{"formula": "B14Se5", "sg": "C2", "xc": "r²SCAN+rVV10", "ΔHf [eV/atom]": -0.16}
{"formula": "Mo2N", "sg": "I41/amd", "xc": "r²SCAN", "ΔHf [eV/atom]": -0.32, "experiment": "formation enthalpy -69.61 kJ/mol (powder, 298 K, combustion calorimetry)"}
{"formula": "AgSn3SbTe5", "sg": "R3m", "xc": "r²SCAN+rVV10", "ΔHf [eV/atom]": -0.20}
{"formula": "Tl2CuNbSe4", "sg": "Fddd", "xc": "r²SCAN+rVV10", "ΔHf [eV/atom]": -0.62}
{"formula": "Cr2GeS4", "sg": "P2/m", "xc": "r²SCAN+rVV10", "ΔHf [eV/atom]": -0.77}
{"formula": "Yb5Pt2", "sg": "C2/c", "xc": "r²SCAN", "ΔHf [eV/atom]": -0.89}
{"formula": "TiNbV", "sg": "Fmm2", "xc": "r²SCAN", "ΔHf [eV/atom]": 0.06}
{"formula": "hexagonal ScRuSi", "xc": "r²SCAN", "ΔHf [eV/atom]": -0.97}
{"formula": "CaPbLu2O5", "sg": "Cmcm", "xc": "r²SCAN", "ΔHf [eV/atom]": -3.05}
{"formula": "BaPtH6", "sg": "R-3m", "xc": "GGA-PBE", "ΔHf [eV/atom]": -0.39}
{"formula": "KFe2P2", "sg": "I4/mmm", "case": "NSP calculation", "xc": "r²SCAN+rVV10", "ΔHf [eV/atom]": -0.40}
{"formula": "CrNb2O6", "sg": "P42/mnm", "xc": "GGA-PBE", "ΔHf [eV/atom]": -2.42}
{"formula": "lead sulfite (PbSO3)", "sg": "R3m", "xc": "r²SCAN+rVV10", "ΔHf [eV/atom]": -1.37, "experiment": "PbSO3 (phase not stated): formation enthalpy -669.9 kJ/mol (298 K)"}
{"formula": "Na3TlBr4", "sg": "Pm-3m", "xc": "r²SCAN+rVV10", "ΔHf [eV/atom]": -1.52}
{"formula": "Fe2Os(CN)6", "sg": "P-31m", "xc": "r²SCAN", "ΔHf [eV/atom]": 0.18}
{"formula": "PbHfN2", "sg": "P4/nmm", "xc": "r²SCAN", "ΔHf [eV/atom]": -0.86}